Relaxed structures from a DFT study of Ni on Ge's site in GeO2 (P3121)

They can include metastable forms and reference structures, such as a clean host or a free molecule. Learned potentials proposed many of the starting structures, and made any amorphous part.

A periodic cell (Ge23NiO48, net moment 4 μB), relaxed in DD-RSH-CAM with forces of up to 0.20 eV/Å left:
72
Lattice="-4.9875 -8.6387 0 -9.9751 0 0 0 0 -11.3487" pbc="T T T"
Ge -8.624 -6.289 -11.335
Ge -11.091 -1.993 -11.329
O -6.753 -0.438 -10.915
O -9.239 -4.798 -10.77
O -4.219 -4.723 -10.778
O -1.705 -0.477 -10.778
O -13.74 -7.331 -10.071
O -8.685 -7.375 -10.011
O -11.214 -3.082 -10.007
O -6.216 -2.996 -10.035
Ge -10.222 -4.355 -9.425
Ge -5.237 -4.262 -9.45
Ni -7.62 -0.13 -9.411
Ge -2.687 -0.001 -9.45
O -11.229 -5.644 -8.905
O -6.195 -5.578 -8.922
O -8.799 -1.347 -8.902
O -3.694 -1.268 -8.896
O -6.71 -8.146 -8.117
O -9.27 -3.923 -8.063
O -4.247 -3.834 -8.121
O -11.716 -8.202 -8.005
Ge -6.113 -6.64 -7.564
Ge -8.66 -2.389 -7.567
Ge -3.635 -2.337 -7.553
Ge -11.107 -6.697 -7.535
O -9.48 -6.869 -7.01
O -4.496 -6.85 -7.036
O -7.042 -2.613 -7.013
O -2.036 -2.583 -6.994
O -11.976 -6.024 -6.202
O -6.992 -6.036 -6.219
O -9.506 -1.776 -6.192
O -4.542 -1.738 -6.228
Ge -13.586 -6.272 -5.678
Ge -8.602 -6.265 -5.671
Ge -11.114 -1.976 -5.66
Ge -6.154 -1.977 -5.692
O -9.202 -4.765 -5.106
O -4.232 -4.773 -5.121
O -6.736 -0.472 -5.118
O -1.745 -0.462 -5.128
O -13.695 -7.355 -4.344
O -8.689 -7.343 -4.331
O -11.21 -3.042 -4.315
O -6.21 -3.039 -4.336
Ge -10.192 -4.311 -3.78
Ge -5.204 -4.308 -3.787
Ge -7.717 -0.003 -3.794
Ge -2.72 -0.002 -3.795
O -11.188 -5.598 -3.241
O -6.202 -5.59 -3.234
O -8.712 -1.273 -3.222
O -3.7 -1.293 -3.242
O -11.727 -8.17 -2.457
O -6.743 -8.179 -2.446
O -9.225 -3.86 -2.435
O -4.218 -3.875 -2.44
Ge -11.092 -6.681 -1.917
Ge -6.165 -6.667 -1.905
Ge -8.607 -2.358 -1.89
Ge -3.602 -2.362 -1.9
O -6.994 -2.614 -1.373
O -9.501 -6.904 -1.333
O -4.555 -6.91 -1.321
O -2.005 -2.595 -1.328
O -7.02 -6.053 -0.552
O -11.993 -6.017 -0.593
O -9.496 -1.752 -0.551
O -4.493 -1.757 -0.569
Ge -3.633 -6.151 -0.118
Ge -6.12 -1.933 -0.052

A periodic cell (Ge23NiO48, charge -1, net moment 3 μB), relaxed in DD-RSH-CAM with forces of up to 0.12 eV/Å left:
72
Lattice="-4.9875 -8.6387 0 -9.9751 0 0 0 0 -11.3487" pbc="T T T"
Ge -3.668 -6.269 -11.322
Ge -11.095 -2.007 -11.325
O -6.734 -0.395 -10.893
O -9.232 -4.8 -10.777
O -4.266 -4.721 -10.845
O -1.725 -0.493 -10.797
O -8.666 -7.367 -10.013
O -13.808 -7.291 -9.999
O -11.211 -3.097 -10.004
O -6.21 -2.985 -10.029
Ni -12.73 -8.631 -9.459
Ge -7.662 -8.636 -9.458
Ge -5.217 -4.268 -9.493
Ge -10.202 -4.361 -9.42
O -11.193 -5.643 -8.88
O -6.226 -5.532 -8.907
O -8.805 -1.347 -8.925
O -3.676 -1.265 -8.895
O -6.701 -8.143 -8.127
O -9.244 -3.911 -8.072
O -4.24 -3.834 -8.141
O -11.733 -8.227 -8.018
Ge -6.1 -6.629 -7.593
Ge -8.642 -2.363 -7.598
Ge -3.63 -2.344 -7.564
Ge -11.118 -6.736 -7.543
O -9.488 -6.906 -7.009
O -4.505 -6.85 -7.02
O -7.036 -2.613 -7.016
O -2.034 -2.592 -6.992
O -11.97 -6.052 -6.196
O -6.992 -6.06 -6.232
O -9.49 -1.794 -6.195
O -4.533 -1.74 -6.234
Ge -13.583 -6.277 -5.676
Ge -8.597 -6.295 -5.685
Ge -11.095 -1.999 -5.662
Ge -6.15 -1.967 -5.705
O -9.204 -4.805 -5.099
O -4.211 -4.772 -5.117
O -6.728 -0.467 -5.111
O -1.721 -0.49 -5.113
O -6.207 -3.036 -4.355
O -13.7 -7.368 -4.349
O -8.675 -7.372 -4.345
O -11.19 -3.071 -4.322
Ge -10.184 -4.344 -3.77
Ge -5.202 -4.302 -3.795
Ge -7.711 -0.002 -3.785
Ge -2.693 -0.007 -3.784
O -6.213 -5.576 -3.252
O -11.192 -5.607 -3.212
O -8.709 -1.28 -3.228
O -3.686 -1.283 -3.226
O -6.714 -8.158 -2.452
O -4.23 -3.843 -2.459
O -11.731 -8.17 -2.449
O -9.199 -3.87 -2.444
Ge -11.146 -6.673 -1.857
Ge -6.118 -6.644 -1.908
Ge -8.6 -2.361 -1.892
Ge -3.618 -2.353 -1.879
O -4.511 -6.839 -1.377
O -6.99 -2.581 -1.36
O -9.531 -6.903 -1.325
O -2.014 -2.593 -1.329
O -7.031 -6.051 -0.578
O -12.034 -6.022 -0.551
O -9.504 -1.779 -0.557
O -4.506 -1.73 -0.56
Ge -8.625 -6.293 -0.001
Ge -6.135 -1.893 -0.019

A periodic cell (Ge23NiO48, charge -2, net moment 2 μB), relaxed in DD-RSH-CAM:
72
Lattice="-4.9875 -8.6387 0 -9.9751 0 0 0 0 -11.3487" pbc="T T T"
Ge -3.698 -6.172 -11.337
Ge -11.083 -2.075 -11.281
O -6.759 -0.273 -10.968
O -4.293 -4.583 -10.941
O -1.691 -0.545 -10.774
O -9.23 -4.821 -10.74
O -8.626 -7.38 -10.028
O -13.95 -7.101 -9.995
O -11.234 -3.183 -9.978
O -6.209 -2.899 -10.023
Ge -7.621 -8.635 -9.455
Ge -5.222 -4.204 -9.547
Ni -12.887 -8.59 -9.43
Ge -10.212 -4.433 -9.367
O -8.875 -1.523 -8.964
O -11.181 -5.749 -8.876
O -6.241 -5.453 -8.93
O -3.638 -1.25 -8.879
O -4.23 -3.818 -8.181
O -6.663 -8.095 -8.143
O -9.278 -4.03 -7.986
O -11.705 -8.371 -7.905
Ge -6.072 -6.567 -7.637
Ge -8.652 -2.447 -7.61
Ge -3.63 -2.343 -7.564
Ge -11.114 -6.864 -7.536
O -9.462 -6.933 -7.001
O -4.492 -6.813 -7.036
O -7.053 -2.704 -6.984
O -2.043 -2.602 -6.971
O -6.972 -6.034 -6.262
O -11.937 -6.069 -6.202
O -9.471 -1.869 -6.173
O -4.545 -1.742 -6.242
Ge -13.551 -6.273 -5.693
Ge -8.573 -6.289 -5.703
Ge -11.079 -2.029 -5.651
Ge -6.171 -1.958 -5.732
O -9.175 -4.808 -5.086
O -4.186 -4.77 -5.118
O -6.741 -0.476 -5.095
O -1.693 -0.513 -5.103
O -13.715 -7.374 -4.373
O -8.628 -7.369 -4.357
O -6.18 -3.008 -4.358
O -11.194 -3.1 -4.309
Ge -10.169 -4.363 -3.763
Ge -5.19 -4.285 -3.809
Ge -7.735 -0.004 -3.783
Ge -2.668 -0.013 -3.783
O -6.23 -5.545 -3.28
O -11.165 -5.636 -3.214
O -8.727 -1.28 -3.206
O -3.651 -1.284 -3.206
O -11.75 -8.162 -2.457
O -6.684 -8.141 -2.464
O -4.217 -3.837 -2.473
O -9.179 -3.878 -2.445
Ge -6.112 -6.613 -1.934
Ge -8.579 -2.37 -1.874
Ge -11.171 -6.678 -1.833
Ge -3.626 -2.354 -1.847
O -4.495 -6.746 -1.433
O -9.548 -6.904 -1.316
O -6.972 -2.566 -1.346
O -2.026 -2.618 -1.29
O -7.042 -6.041 -0.608
O -12.058 -5.937 -0.58
O -9.514 -1.826 -0.55
O -4.516 -1.691 -0.561
Ge -8.626 -6.297 -0.003
Ge -6.165 -1.772 0

A periodic cell (Ge23NiO48, charge -3, net moment 1 μB), relaxed in DD-RSH-CAM with forces of up to 0.13 eV/Å left:
72
Lattice="-4.9875 -8.6387 0 -9.9751 0 0 0 0 -11.3487" pbc="T T T"
Ge -3.679 -6.319 -11.257
Ge -11.066 -2.104 -11.284
Ge -6.127 -1.82 -11.31
O -4.256 -4.728 -10.842
O -1.674 -0.558 -10.824
O -6.618 -0.331 -10.768
O -9.242 -4.82 -10.736
O -8.56 -7.377 -10.083
O -13.922 -7.366 -10
O -11.242 -3.189 -9.975
O -6.225 -3.011 -10.044
Ge -5.212 -4.269 -9.504
Ge -2.618 -0.028 -9.502
Ge -10.266 -4.489 -9.359
Ni -7.711 -0.004 -9.189
O -8.899 -1.496 -8.959
O -3.62 -1.299 -8.961
O -11.249 -5.774 -8.876
O -6.212 -5.54 -8.91
O -4.234 -3.822 -8.158
O -6.7 -8.164 -8.14
O -9.306 -4.048 -8.005
Ge -11.263 -7.119 -7.599
Ge -6.123 -6.642 -7.6
Ge -8.675 -2.474 -7.63
Ge -3.619 -2.331 -7.585
O -6.547 -0.306 -7.413
O -9.569 -7.019 -7.082
O -4.566 -6.916 -6.955
O -7.112 -2.778 -6.974
O -2.034 -2.607 -6.985
O -7.093 -6.08 -6.295
O -4.494 -1.671 -6.289
O -11.992 -6.266 -6.197
O -9.493 -1.848 -6.198
Ge -6.229 -1.593 -6.046
Ge -8.718 -6.328 -5.79
Ge -11.093 -2.007 -5.662
Ge -13.6 -6.303 -5.647
O -4.199 -4.752 -5.199
O -9.306 -4.847 -5.148
O -1.704 -0.486 -5.119
O -6.689 -0.346 -4.922
O -6.139 -2.796 -4.577
O -8.701 -7.36 -4.401
O -13.787 -7.333 -4.268
O -11.206 -3.067 -4.304
Ge -5.236 -4.08 -3.981
Ge -7.651 -8.566 -3.806
Ge -10.197 -4.353 -3.775
Ge -12.756 -8.59 -3.694
O -6.219 -5.361 -3.325
O -8.775 -1.232 -3.153
O -11.208 -5.582 -3.147
O -3.61 -1.171 -3.135
O -4.218 -3.747 -2.613
O -6.655 -7.971 -2.546
O -9.14 -3.874 -2.503
O -11.825 -8.121 -2.328
Ge -6.068 -6.448 -2.003
Ge -8.569 -2.373 -1.881
Ge -3.595 -2.342 -1.876
Ge -11.173 -6.643 -1.782
O -4.492 -6.708 -1.413
O -9.533 -6.872 -1.328
O -1.997 -2.641 -1.312
O -6.958 -2.517 -1.347
O -7.031 -5.932 -0.663
O -12.044 -5.986 -0.479
O -9.486 -1.886 -0.527
O -4.482 -1.784 -0.531
Ge -8.59 -6.258 -0.027

A periodic cell (Ge23NiO48, charge -4), relaxed in DD-RSH-CAM with forces of up to 0.15 eV/Å left:
72
Lattice="-4.9875 -8.6387 0 -9.9751 0 0 0 0 -11.3487" pbc="T T T"
Ge -11.012 -1.946 -11.347
Ge -6.095 -1.759 -11.307
Ge -13.615 -6.46 -11.163
O -1.744 -0.447 -10.887
O -6.508 -0.23 -10.881
O -4.3 -4.87 -10.849
O -9.258 -4.754 -10.787
O -6.186 -3 -10.07
O -8.637 -7.334 -10.038
O -11.187 -3.012 -10.037
O -13.777 -7.402 -9.812
Ge -7.659 -8.636 -9.516
Ge -5.22 -4.294 -9.535
Ge -10.184 -4.263 -9.379
O -8.857 -1.482 -9.051
O -11.28 -5.464 -8.915
O -6.257 -5.515 -8.891
O -3.655 -1.27 -8.947
Ni -12.73 -8.61 -8.775
O -6.691 -8.154 -8.193
O -4.202 -3.847 -8.217
O -9.185 -3.918 -8.065
Ge -11.385 -6.84 -7.784
Ge -6.159 -6.635 -7.596
Ge -8.405 -2.349 -7.636
Ge -3.644 -2.349 -7.601
O -7.015 -1.111 -7.474
O -9.689 -6.921 -7.139
O -4.599 -6.855 -6.952
O -2.048 -2.569 -7.017
O -7.252 -3.246 -6.569
O -7.145 -6.209 -6.266
O -12.034 -6.006 -6.28
O -4.596 -1.794 -6.313
O -9.463 -1.742 -6.28
Ge -6.317 -1.9 -5.957
Ge -8.798 -6.354 -5.819
Ge -3.625 -6.225 -5.683
Ge -11.033 -1.98 -5.737
O -4.285 -4.735 -5.159
O -9.297 -4.886 -5.093
O -1.715 -0.494 -5.143
O -6.632 -0.403 -5.066
O -8.785 -7.44 -4.459
O -11.161 -3.036 -4.364
O -13.684 -7.315 -4.34
O -6.087 -2.778 -4.315
Ge -12.658 -8.6 -3.822
Ge -7.69 -8.598 -3.848
Ge -10.189 -4.315 -3.765
Ge -5.208 -4.128 -3.837
O -8.68 -1.233 -3.26
O -6.151 -5.425 -3.181
O -3.629 -1.211 -3.156
O -11.217 -5.513 -3.1
O -6.711 -8.011 -2.564
O -9.132 -3.812 -2.499
O -4.098 -3.817 -2.547
O -11.752 -8.118 -2.445
Ge -6.068 -6.562 -1.899
Ge -3.548 -2.35 -1.87
Ge -8.515 -2.305 -1.926
Ge -11.173 -6.654 -1.797
O -1.922 -2.563 -1.356
O -4.537 -6.945 -1.256
O -9.527 -6.841 -1.338
O -6.936 -2.508 -1.33
O -7.042 -5.998 -0.593
O -9.464 -1.687 -0.644
O -12.076 -6.038 -0.5
O -4.425 -1.845 -0.51
Ge -8.634 -6.234 -0.001

A periodic cell (Ge23NiO48, charge -4, net moment 2 μB), relaxed in DD-RSH-CAM with forces of up to 0.31 eV/Å left:
72
Lattice="-4.9875 -8.6387 0 -9.9751 0 0 0 0 -11.3487" pbc="T T T"
Ge -8.626 -6.204 -11.333
Ge -11.036 -1.946 -11.317
Ge -6.136 -1.815 -11.27
Ge -3.689 -6.385 -11.237
O -4.311 -4.792 -10.891
O -1.742 -0.437 -10.857
O -9.221 -4.716 -10.762
O -6.615 -0.328 -10.722
O -8.63 -7.319 -10.032
O -11.219 -3.038 -10.033
O -6.203 -3.028 -10.025
O -13.88 -7.365 -9.923
Ge -7.656 -8.617 -9.489
Ge -5.204 -4.309 -9.52
Ge -10.168 -4.242 -9.351
O -8.887 -1.641 -9.088
Ni -7.688 -0.082 -9.101
O -11.254 -5.469 -8.927
O -6.229 -5.537 -8.883
O -3.656 -1.256 -8.934
O -6.682 -8.155 -8.164
O -4.175 -3.851 -8.221
O -9.193 -3.97 -8
Ge -11.331 -6.859 -7.805
Ge -6.121 -6.643 -7.575
Ge -8.396 -2.388 -7.616
Ge -3.638 -2.347 -7.595
O -7.023 -1.155 -7.458
O -9.624 -6.911 -7.143
O -4.548 -6.867 -6.96
O -2.044 -2.578 -7.015
O -7.243 -3.288 -6.536
O -11.984 -6.022 -6.28
O -4.589 -1.81 -6.303
O -9.458 -1.742 -6.277
O -7.085 -6.202 -6.234
Ge -6.317 -1.918 -5.957
Ge -8.752 -6.328 -5.82
Ge -13.55 -6.231 -5.685
Ge -11.029 -1.98 -5.741
O -4.249 -4.743 -5.153
O -9.269 -4.865 -5.094
O -1.726 -0.499 -5.148
O -6.627 -0.417 -5.053
O -8.771 -7.411 -4.45
O -11.162 -3.028 -4.362
O -13.654 -7.303 -4.328
O -6.067 -2.768 -4.303
Ge -7.7 -8.596 -3.856
Ge -5.199 -4.129 -3.85
Ge -12.641 -8.598 -3.809
Ge -10.185 -4.308 -3.779
O -6.191 -5.407 -3.226
O -8.686 -1.21 -3.233
O -3.651 -1.194 -3.15
O -11.214 -5.515 -3.128
O -6.717 -8.012 -2.569
O -9.157 -3.807 -2.487
O -4.124 -3.808 -2.525
O -11.734 -8.118 -2.42
Ge -6.096 -6.54 -1.944
Ge -8.551 -2.301 -1.915
Ge -3.589 -2.328 -1.859
Ge -11.172 -6.629 -1.811
O -4.529 -6.853 -1.36
O -9.543 -6.825 -1.302
O -6.974 -2.507 -1.305
O -1.971 -2.534 -1.326
O -7.043 -5.989 -0.612
O -9.491 -1.685 -0.628
O -12.081 -6.031 -0.51
O -4.492 -1.782 -0.52

A periodic cell (Ge23NiO48, charge -4, net moment 2 μB), relaxed in DD-RSH-CAM with forces of up to 0.13 eV/Å left:
72
Lattice="-4.9875 -8.6387 0 -9.9751 0 0 0 0 -11.3487" pbc="T T T"
Ge -3.68 -6.151 -11.333
Ge -11.079 -2.076 -11.277
O -6.764 -0.254 -10.965
O -4.298 -4.566 -10.948
O -1.679 -0.535 -10.772
O -9.224 -4.809 -10.74
O -8.637 -7.374 -10.024
O -13.92 -7.069 -9.975
O -11.251 -3.183 -9.967
O -6.215 -2.877 -10.023
Ge -5.235 -4.195 -9.55
Ge -7.629 -8.636 -9.456
Ni -12.924 -8.606 -9.44
Ge -10.22 -4.438 -9.369
O -8.892 -1.543 -8.953
O -11.188 -5.76 -8.881
O -6.262 -5.45 -8.946
O -3.645 -1.261 -8.885
O -4.232 -3.829 -8.181
O -6.655 -8.101 -8.147
O -9.278 -4.049 -7.982
O -11.721 -8.381 -7.931
Ge -6.072 -6.562 -7.643
Ge -8.648 -2.469 -7.599
Ge -3.617 -2.354 -7.559
Ge -11.12 -6.881 -7.542
O -9.46 -6.96 -7.016
O -4.483 -6.806 -7.046
O -7.031 -2.712 -7.005
O -2.017 -2.619 -6.983
O -6.976 -6.021 -6.266
O -11.926 -6.082 -6.2
O -9.45 -1.875 -6.159
O -4.53 -1.729 -6.237
Ge -13.552 -6.258 -5.689
Ge -8.581 -6.292 -5.709
Ge -6.168 -1.944 -5.737
Ge -11.071 -2.029 -5.643
O -9.198 -4.804 -5.107
O -4.177 -4.735 -5.135
O -6.756 -0.453 -5.117
O -1.69 -0.5 -5.118
O -13.737 -7.354 -4.359
O -8.647 -7.368 -4.355
O -6.202 -2.995 -4.355
O -11.205 -3.096 -4.292
Ge -10.179 -4.375 -3.758
Ge -5.198 -4.276 -3.814
Ge -7.752 -0.003 -3.783
Ge -2.67 -0.011 -3.783
O -6.23 -5.557 -3.289
O -11.187 -5.654 -3.217
O -8.754 -1.292 -3.218
O -3.67 -1.286 -3.213
O -4.232 -3.843 -2.455
O -11.757 -8.189 -2.44
O -6.679 -8.156 -2.449
O -9.169 -3.909 -2.433
Ge -6.095 -6.619 -1.933
Ge -8.578 -2.382 -1.881
Ge -11.166 -6.695 -1.826
Ge -3.627 -2.351 -1.847
O -4.47 -6.759 -1.422
O -6.956 -2.551 -1.356
O -9.529 -6.914 -1.322
O -2.021 -2.625 -1.29
O -7.01 -6.027 -0.587
O -12.029 -5.921 -0.56
O -9.494 -1.837 -0.53
O -4.502 -1.666 -0.547
Ge -8.609 -6.287 -0.007
Ge -6.161 -1.75 -0.009

A periodic cell (Ge23NiO48, charge -3, net moment 3 μB), relaxed in DD-RSH-CAM with forces of up to 0.11 eV/Å left:
72
Lattice="-4.9875 -8.6387 0 -9.9751 0 0 0 0 -11.3487" pbc="T T T"
Ge -3.689 -6.161 -11.339
Ge -11.084 -2.074 -11.281
O -6.76 -0.266 -10.962
O -4.294 -4.575 -10.945
O -1.69 -0.538 -10.775
O -9.229 -4.813 -10.741
O -8.634 -7.375 -10.024
O -13.933 -7.087 -9.99
O -11.241 -3.179 -9.972
O -6.213 -2.893 -10.023
Ge -7.628 -8.635 -9.456
Ge -5.227 -4.203 -9.548
Ni -12.903 -8.595 -9.433
Ge -10.215 -4.432 -9.368
O -8.879 -1.529 -8.956
O -11.185 -5.75 -8.878
O -6.251 -5.455 -8.938
O -3.644 -1.257 -8.883
O -4.232 -3.826 -8.18
O -6.661 -8.101 -8.144
O -9.275 -4.037 -7.985
O -11.71 -8.372 -7.919
Ge -6.073 -6.567 -7.639
Ge -8.648 -2.456 -7.603
Ge -3.624 -2.349 -7.562
Ge -11.115 -6.869 -7.539
O -9.459 -6.944 -7.008
O -4.487 -6.812 -7.042
O -7.041 -2.709 -6.992
O -2.029 -2.61 -6.979
O -6.972 -6.03 -6.261
O -11.931 -6.075 -6.201
O -9.46 -1.871 -6.165
O -4.535 -1.737 -6.238
Ge -13.552 -6.266 -5.692
Ge -8.577 -6.29 -5.705
Ge -6.167 -1.953 -5.733
Ge -11.075 -2.027 -5.648
O -9.184 -4.804 -5.096
O -4.183 -4.754 -5.126
O -6.745 -0.465 -5.105
O -1.694 -0.505 -5.112
O -13.724 -7.365 -4.367
O -8.641 -7.369 -4.355
O -6.19 -3.002 -4.354
O -11.2 -3.096 -4.301
Ge -10.173 -4.367 -3.762
Ge -5.195 -4.284 -3.81
Ge -7.741 -0.004 -3.783
Ge -2.672 -0.013 -3.783
O -6.233 -5.554 -3.285
O -11.175 -5.644 -3.218
O -8.737 -1.286 -3.213
O -3.663 -1.288 -3.211
O -6.685 -8.151 -2.455
O -4.226 -3.843 -2.462
O -11.753 -8.174 -2.448
O -9.176 -3.892 -2.439
Ge -6.106 -6.618 -1.933
Ge -8.579 -2.375 -1.877
Ge -11.167 -6.684 -1.832
Ge -3.629 -2.354 -1.847
O -4.484 -6.752 -1.431
O -9.538 -6.908 -1.32
O -6.966 -2.559 -1.348
O -2.025 -2.622 -1.291
O -7.026 -6.036 -0.596
O -12.044 -5.927 -0.574
O -4.51 -1.679 -0.554
O -9.507 -1.828 -0.543
Ge -8.619 -6.291 -0.004
Ge -6.162 -1.764 -0.002

A periodic cell (Ge23NiO48, charge +2, net moment 4 μB), relaxed in DD-RSH-CAM with forces of up to 0.43 eV/Å left:
72
Lattice="-4.9875 -8.6387 0 -9.9751 0 0 0 0 -11.3487" pbc="T T T"
Ge -8.704 -6.296 -11.341
Ge -11.121 -2.011 -11.288
O -6.703 -0.339 -10.974
O -4.238 -4.505 -10.89
O -9.308 -4.793 -10.79
O -1.723 -0.481 -10.783
O -8.714 -7.354 -9.993
O -11.276 -3.106 -9.965
O -6.233 -2.844 -10.007
Ge -5.231 -4.164 -9.513
Ge -7.651 -8.58 -9.443
Ge -10.285 -4.399 -9.443
Ni -12.084 -8.634 -9.347
O -8.944 -0.312 -9.13
O -6.147 -5.514 -8.993
O -11.2 -5.737 -8.869
O -3.679 -1.204 -8.885
O -9.237 -1.489 -8.765
O -4.241 -3.785 -8.17
O -6.648 -8.068 -8.144
O -9.259 -3.99 -8.092
O -11.428 -8.248 -7.834
Ge -6.028 -6.558 -7.62
Ge -3.597 -2.311 -7.584
Ge -10.946 -6.643 -7.414
Ge -8.662 -2.612 -7.328
O -4.393 -6.764 -7.122
O -9.306 -6.777 -6.988
O -7.003 -2.569 -7
O -1.999 -2.586 -7.021
O -6.835 -5.956 -6.216
O -4.491 -1.726 -6.233
O -11.897 -6.038 -6.133
O -9.505 -1.821 -6.099
Ge -13.534 -6.293 -5.692
Ge -8.433 -6.197 -5.635
Ge -1.183 -2.004 -5.63
Ge -6.072 -1.948 -5.646
O -9.065 -4.67 -5.143
O -6.736 -0.492 -5.069
O -1.743 -0.467 -5.145
O -4.124 -4.799 -5.035
O -13.748 -7.416 -4.411
O -8.609 -7.291 -4.315
O -11.232 -3.095 -4.314
O -6.081 -3.01 -4.279
Ge -5.222 -4.395 -3.809
Ge -10.141 -4.329 -3.831
Ge -7.773 -0.03 -3.777
Ge -2.72 -0.019 -3.82
O -11.074 -5.703 -3.43
O -6.325 -5.568 -3.27
O -3.687 -1.372 -3.323
O -8.768 -1.305 -3.21
O -6.777 -8.23 -2.433
O -11.84 -8.141 -2.426
O -9.256 -3.898 -2.426
O -4.182 -4.001 -2.295
Ge -11.141 -6.643 -1.999
Ge -6.281 -6.676 -1.938
Ge -8.664 -2.387 -1.877
Ge -3.582 -2.3 -1.901
O -4.627 -6.665 -1.45
O -7.03 -2.607 -1.383
O -9.631 -6.954 -1.277
O -2.035 -2.636 -1.293
Ge -3.767 -5.286 -0.959
O -12.106 -5.708 -0.891
O -7.123 -6.043 -0.6
O -4.532 -1.705 -0.635
O -9.511 -1.821 -0.491
Ge -6.149 -1.894 -0.108

A periodic cell (Ge23NiO48, charge +1, net moment 3 μB), relaxed in DD-RSH-CAM with forces of up to 0.18 eV/Å left:
72
Lattice="-4.9875 -8.6387 0 -9.9751 0 0 0 0 -11.3487" pbc="T T T"
Ge -11.099 -2.004 -11.335
O -6.747 -0.442 -10.94
O -9.252 -4.813 -10.796
O -4.229 -4.69 -10.785
O -1.691 -0.486 -10.774
O -13.728 -7.292 -10.083
O -8.692 -7.384 -10.024
O -11.192 -3.067 -9.978
O -6.234 -2.964 -10.017
Ge -7.675 -8.638 -9.458
Ge -10.241 -4.392 -9.463
Ge -5.25 -4.25 -9.452
Ni -7.514 -0.006 -9.457
O -11.228 -5.676 -8.901
O -6.205 -5.572 -8.936
O -3.701 -1.257 -8.896
O -8.764 -1.351 -8.824
O -6.683 -8.149 -8.139
O -9.219 -3.957 -8.129
O -4.266 -3.825 -8.118
O -11.738 -8.196 -7.975
Ge -6.113 -6.632 -7.578
Ge -3.64 -2.331 -7.56
Ge -11.095 -6.682 -7.495
Ge -8.64 -2.536 -7.417
O -4.489 -6.844 -7.062
O -9.472 -6.868 -6.998
O -7.015 -2.647 -6.958
O -2.041 -2.59 -7.001
O -11.985 -6.02 -6.188
O -6.987 -6.027 -6.23
O -9.549 -1.742 -6.227
O -4.535 -1.713 -6.232
Ge -8.587 -6.259 -5.659
Ge -3.629 -6.271 -5.679
Ge -1.188 -1.968 -5.651
Ge -6.116 -1.964 -5.638
O -4.245 -4.77 -5.129
O -9.195 -4.736 -5.138
O -6.77 -0.474 -5.121
O -1.759 -0.446 -5.131
O -13.723 -7.364 -4.356
O -8.689 -7.327 -4.316
O -11.208 -3.039 -4.316
O -6.183 -3.02 -4.29
Ge -12.728 -8.638 -3.785
Ge -7.718 -8.636 -3.785
Ge -10.187 -4.312 -3.792
Ge -5.197 -4.322 -3.774
O -11.171 -5.615 -3.277
O -3.696 -1.311 -3.256
O -6.216 -5.596 -3.248
O -8.733 -1.274 -3.21
O -11.754 -8.165 -2.449
O -6.75 -8.187 -2.436
O -9.235 -3.866 -2.436
O -4.204 -3.899 -2.429
Ge -11.101 -6.674 -1.931
Ge -6.174 -6.668 -1.915
Ge -8.617 -2.366 -1.887
Ge -3.594 -2.377 -1.911
O -6.998 -2.618 -1.377
O -9.519 -6.923 -1.339
O -4.561 -6.9 -1.336
O -1.996 -2.609 -1.335
O -12 -5.998 -0.608
O -7.028 -6.047 -0.564
O -4.481 -1.766 -0.573
O -9.474 -1.794 -0.501
Ge -3.648 -6.11 -0.147
Ge -6.101 -1.958 -0.074
Ge -8.627 -6.307 -0.007

A periodic cell (Ge23NiO48, charge +3, net moment 3 μB), relaxed in DD-RSH-CAM with forces of up to 0.31 eV/Å left:
72
Lattice="-4.9875 -8.6387 0 -9.9751 0 0 0 0 -11.3487" pbc="T T T"
Ge -8.699 -6.302 -11.346
O -6.692 -0.452 -11.255
Ge -11.061 -2.044 -11.231
O -4.197 -4.463 -10.9
O -9.286 -4.813 -10.759
O -1.703 -0.523 -10.74
O -8.805 -7.453 -10.07
O -6.229 -2.894 -10.048
O -11.148 -3.078 -9.862
Ni -11.671 -8.583 -9.458
Ge -7.704 -8.621 -9.456
Ge -5.221 -4.221 -9.523
O -8.777 -0.019 -9.47
Ge -10.214 -4.433 -9.367
O -6.137 -5.585 -9.068
O -11.165 -5.776 -8.867
O -3.799 -1.2 -8.909
O -9.19 -0.906 -8.833
O -6.729 -8.081 -8.146
O -9.122 -4.032 -8.083
O -4.313 -3.792 -8.148
O -11.674 -8.242 -7.733
Ge -6.067 -6.576 -7.656
Ge -3.702 -2.296 -7.588
Ge -11.11 -6.698 -7.381
O -4.464 -6.769 -7.094
O -2.088 -2.522 -7.065
O -9.451 -6.839 -6.939
Ge -8.674 -3.307 -6.631
O -7.03 -2.915 -6.603
O -6.94 -5.915 -6.31
O -4.562 -1.677 -6.24
O -11.983 -5.887 -6.149
O -9.569 -1.964 -6.109
Ge -8.478 -6.29 -5.687
Ge -3.624 -6.238 -5.692
Ge -1.264 -1.957 -5.687
Ge -6.079 -1.946 -5.521
O -9.084 -4.59 -5.31
O -1.716 -0.4 -5.162
O -4.219 -4.746 -5.058
O -6.787 -0.473 -5.059
O -13.772 -7.339 -4.381
O -11.359 -3.098 -4.388
O -8.56 -7.226 -4.268
O -5.948 -2.853 -4.047
Ge -10.234 -4.273 -3.905
Ge -12.797 -8.614 -3.781
Ge -7.632 -8.601 -3.794
Ge -5.199 -4.339 -3.743
O -10.969 -5.76 -3.563
O -3.579 -1.331 -3.306
O -6.308 -5.507 -3.207
O -8.796 -1.256 -3.197
O -9.304 -3.868 -2.543
O -6.697 -8.188 -2.419
O -11.844 -8.097 -2.448
O -4.093 -3.99 -2.279
Ge -11.088 -6.619 -2.074
Ge -6.231 -6.634 -1.896
Ge -8.697 -2.391 -1.921
Ge -3.499 -2.292 -1.912
O -7.077 -2.789 -1.461
O -4.577 -6.635 -1.407
O -9.606 -6.948 -1.308
O -1.988 -2.656 -1.234
O -12.02 -5.647 -0.97
Ge -3.69 -5.264 -0.95
O -4.549 -1.714 -0.7
O -7.101 -6.048 -0.555
O -9.456 -1.849 -0.476
Ge -6.123 -2.147 -0.231
